Computed values

Compound  Space group  Case  lab value  Theory  Calculated energy band gap [eV]
SrIr2Ge2  I4/mmm  -  -  GGA-PBEsol  0.00
In2S2Te  I41md  -  -  HSE  2.48
BaLaAuS3  Cmcm  -  -  DFT-LDA  1.62
Ir2Si  I4/mmm  on the lattice of Pt2Si  -  HSE  0.00
PtPdCu6  P4/mmm  on the lattice of PtNiCu6  -  r²SCAN  0.00
Sr3GeO5  P-43m  at 5 GPa  -  HSE  3.98
Na2AlGaS3Te  P1  -  -  HSE  3.75
PbSiGe6  I-4  +3% biaxial strain in the (001) plane  -  DFT-LDA  0.00
LiAl2  Fm-3m  -  -  HSE12+SOC  0.00
InNi2Sn  P4/mmm  -  -  LDA (VWN)  0.00
NiAu4Ag  P4/mmm  +3% shear strain between [100] and [001]  -  DFT-LDA  0.00
wurtzite GaP  P63mc  +1.5% biaxial strain in the (10-10) plane, other dimensions held  GaP (wurtzite, P63mc): band gap = 2.13 eV (nanostructure, 4 K)  M06-SX  2.10
Y2ScPt6Pd3  C2/m  -0.75% biaxial strain in the (010) plane  -  HSE  0.00
Ti3Co2Ga3  P-62m  -  -  HSEsol  0.00
Sr2Sb2O2S3  C2/m  +2.4% biaxial strain in the (001) plane  unstrained Sr2Sb2O2S3 (P21/c): band gap = 2.44 eV (powder, diffuse reflectance)  HSE  1.58
InGa3PSb2As  Pmm2  -  -  HSE  0.47
V3AlC2  P63/mmc  -  -  r²SCAN+rVV10  0.00
PdAl3  P21/m  -  -  OFR2  0.00
AgAl4  R-3m  +2% uniaxial strain along [11-20]  -  HSEsol  0.00
Au3In2Sn  R32  -  -  HSE  0.00
Ga2O3  R3m  on the lattice of Al2O3  unstrained Ga2O3 (monoclinic, C2/m): band gap = 4.9 eV  DD-RSH-CAM  6.63
RuAu3  P-6m2  -  -  HISS  0.00
PbCdSe2  P4/nmm  -  -  HSE  0.56
Ti3In  I4/mmm  -  -  HISS  0.00
AlGeP  P3m1  on the lattice of AlSiP  -  HSE  1.21
NbV3Ni8  Immm  -  -  DFT-LDA  0.00
wurtzite BP  -  -  BP (F-43m): band gap = 2.0 eV (298 K)  DFT-LDA  0.92
CuScS2  I-42d  +1.12% shear strain between [001] and [110]  unstrained CuScS2 (P3m1): band gap = 1.8 eV (optical absorption)  HSE  2.19
Sn2HfSiO6  R3  -3% biaxial strain in the (0001) plane, other dimensions held  -  r²SCAN+rVV10  1.78
InGa2N3  I-4m2  -  -  GGA-PBEsol  0.66
RaAlInTe4  I222  -2.4% uniaxial strain along [100]  -  HSEsol  1.73
Ga2SSe2  Cm  -  -  DD-RSH-CAM  1.92